Calculated properties

formula  space group  experiment  method  average volume per atom [Å^3/atom]
AuCu2InSn2  No. 115  -  r2SCAN  20
ZrCuAl  Imma  -  r2SCAN  16
alpha-Zn2V2O7  C2/c  Zn2V2O7 (C2/m): volume = 12.71 Å³/atom (diffraction)  r2SCAN  13
Zr2PdN  R-3m  -  PBEsol  15